First-principles data

| compound | space group | lab value | theory | remark | E_form [eV/atom] |
|---|---|---|---|---|---|
| Al3 As1 P1 Sb1 | Imm2 | - | TPSS | doubtful: it includes the strain energy of another functional's geometry | -0.37 |
| C2 V1 Zr1 | P4/mmm | - | DFT (LDA) | - | -0.52 |
| buetschliite (K2CaC2O6) | - | - | DFT (LDA) | doubtful: it includes the strain energy of another functional's geometry | -2.29 |
| ordered Mg0.5Zn0.5Al2O4 | F-43m | - | DFT-PBE | doubtful: it includes the strain energy of another functional's geometry | -2.75 |
| Ag1 Cu1 Sn2 | P-3m1 | - | DFT-PBE | - | 0.00 |
| Pd1 Pt1 Sn2 | P-3m1 | - | PET-OMat-S (machine-learned potential) | - | -0.56 |
| MgAgSn | F-43m | - | TPSS | - | -0.14 |
| Cu1 S2 Sb1 | P3m1 | Cu1 S2 Sb1 (Pnma): formation enthalpy -126.9 kJ/mol (powder, 298 K, EMF with a Cu+ solid electrolyte) | revPBE | - | -0.15 |
| Rb1 Te2 Y1 | R-3m | - | DFT-r2SCAN | doubtful: it includes the strain energy of another functional's geometry | -1.67 |
| B27 TiSi | - | formation enthalpy -39.2 kcal/mol (orthorhombic) | SevenNet-0 (machine-learned potential) | - | -0.81 |
| Sr3PbSe4 | Pm-3m | - | DFT-PBEsol | - | -1.69 |
| Cd2 Si2 Sr1 | P-3m1 | - | DFT-PBEsol | - | -0.03 |
| Ag1 Ir1 Ru1 Ti1 | P3m1 | - | DFT-PBEsol | - | 0.08 |
| N4 Ta1 Ti2 Zr1 | P4mm | - | DFT-PBE | - | -1.50 |
| ordered Ti0.5Zr0.5N | P-6m2 | - | WC | - | -1.81 |
| Mo1 Ta1 W2 | P4/mmm | - | PET-OMAD-S (machine-learned potential) | - | -0.06 |